Calculated properties

ordered Sn0.25Si0.25Ge0.5 (space group P3m1), under uniaxial strain of +4.5% in the [1-100] direction, other dimensions fixed / GGA-PBEsol (remark: doubtful: differences from other cells or methods may come from unequal k-meshes, smearings or other settings) / lowest optical phonon frequency at Γ (imaginary shown as negative): 32.87 cm⁻¹
tetragonal YNbO4 (space group I41/a), +1.6% equibiaxial strain in (001) / GGA-PBEsol / lowest optical phonon frequency at Γ (imaginary shown as negative): 110.5 cm⁻¹ / relative permittivity εr (electronic contribution, averaged over directions): 4.829 / directionally averaged long-wavelength refractive index: 2.197 / birefringence n∥ − n⊥ relative to the optic axis: -0.080
pyrite-type ZnO2, -1.5% equibiaxial strain in (001) / GGA-PBEsol / lowest optical phonon frequency at Γ (imaginary shown as negative): 120.6 cm⁻¹ / relative permittivity εr (electronic contribution, averaged over directions): 4.229 / directionally averaged long-wavelength refractive index: 2.057
SrZrPd2 (space group P4/mmm), -1% equibiaxial strain in (001) / rev-vdW-DF2 / lowest optical phonon frequency at Γ (imaginary shown as negative): 68.86 cm⁻¹
YAu2Al (space group Fm-3m), on the lattice of YAu2In / PET-OMat-S (machine-learned potential) / lowest optical phonon frequency at Γ (imaginary shown as negative): 48.48 cm⁻¹
TaNbCu3Al3 (space group P4mm), +1.5% equibiaxial strain in (001) / r2SCAN meta-GGA / lowest optical phonon frequency at Γ (imaginary shown as negative): 112.9 cm⁻¹
Na2ThAs2 (space group P-3m1) / PBEsol+D4+SOC / lowest optical phonon frequency at Γ (imaginary shown as negative): 111.5 cm⁻¹
ordered AlP0.75As0.25 (space group P-4m2), +1% equibiaxial strain in (001) / HSE06 hybrid DFT / lowest optical phonon frequency at Γ (imaginary shown as negative): 103.7 cm⁻¹
Li2SnO3 (space group Cmmm) / r2SCAN meta-GGA / lowest optical phonon frequency at Γ (imaginary shown as negative): 243.2 cm⁻¹
BeZnSn2As4 (space group I-4) / GGA-PBEsol / lowest optical phonon frequency at Γ (imaginary shown as negative): 67.67 cm⁻¹
CaAg2 (space group Imma) / MACE-MPA-0 (machine-learned potential) / lowest optical phonon frequency at Γ (imaginary shown as negative): 48.38 cm⁻¹
HfCuGa2 (space group P4/mmm) / HSE06 hybrid DFT / lowest optical phonon frequency at Γ (imaginary shown as negative): 93.05 cm⁻¹
In2GaAl2Sb5 (space group I-4m2) / GGA-PBEsol / lowest optical phonon frequency at Γ (imaginary shown as negative): 35.78 cm⁻¹
RbNaTeCl6 (space group P312), on the lattice of RbNaTeBr6 / r2SCAN meta-GGA / lowest optical phonon frequency at Γ (imaginary shown as negative): 27.11 cm⁻¹ / relative permittivity εr (electronic contribution, averaged over directions): 2.491 / directionally averaged long-wavelength refractive index: 1.578 / birefringence n∥ − n⊥ relative to the optic axis: -0.072
Sc2InGaO6 (space group P-3m1), -1% uniaxial strain along [0001] / HSE06 hybrid DFT / lowest optical phonon frequency at Γ (imaginary shown as negative): 65.79 cm⁻¹
emplectite (CuBiS2), external pressure of 1.5 GPa / r2SCAN meta-GGA / lowest optical phonon frequency at Γ (imaginary shown as negative): 25.77 cm⁻¹ / mean κ_lat (T = 300 K): 3.107 W m⁻¹ K⁻¹ / κl,avg (300 K, no isotope scattering): 3.112 W m⁻¹ K⁻¹; vs lab value: CuBiS2 (Pnma) at ambient pressure: thermal conductivity = 0.5 W/(m K) (300 K)
TaZrMo4 (space group F-43m), cell parameters taken from HfZrMo4 / HSE06 hybrid DFT / lowest optical phonon frequency at Γ (imaginary shown as negative): 127.2 cm⁻¹
L12 MnPt3 / MACE-MPA-0 (machine-learned potential) / lowest optical phonon frequency at Γ (imaginary shown as negative): 113.9 cm⁻¹
In2AlSbAs2 (space group P3m1) / PET-MAD-S 1.6 (machine-learned potential) / lowest optical phonon frequency at Γ (imaginary shown as negative): 37.63 cm⁻¹ / mean κ_lat (T = 300 K): 11.31 W m⁻¹ K⁻¹ / lattice thermal conductivity perpendicular to the c axis at 300 K: 12.84 W m⁻¹ K⁻¹ / lattice contribution to the c-axis thermal conductivity at 300 K: 8.258 W m⁻¹ K⁻¹ / κl,avg (300 K, no isotope scattering): 11.34 W m⁻¹ K⁻¹
L12 HfIr3 / DFT-LDA / lowest optical phonon frequency at Γ (imaginary shown as negative): 136.1 cm⁻¹
ordered ZnSn0.5Si0.5N2 (space group I-4), +1% equibiaxial strain in (001) / r2SCAN+D3(BJ) / lowest optical phonon frequency at Γ (imaginary shown as negative): 163.1 cm⁻¹ / relative permittivity εr (electronic contribution, averaged over directions): 5.684 / directionally averaged long-wavelength refractive index: 2.384
CaLaPrZn (space group I4/mmm) / PET-OMat-S (machine-learned potential) / lowest optical phonon frequency at Γ (imaginary shown as negative): 50.10 cm⁻¹
V3SnN (space group Pm-3m) / GAM / lowest optical phonon frequency at Γ (imaginary shown as negative): 101.4 cm⁻¹
Au3AgZn4 (space group R-3m), applied [0001]–[11-20] shear of +1.12% / GGA-PBEsol / lowest optical phonon frequency at Γ (imaginary shown as negative): 43.60 cm⁻¹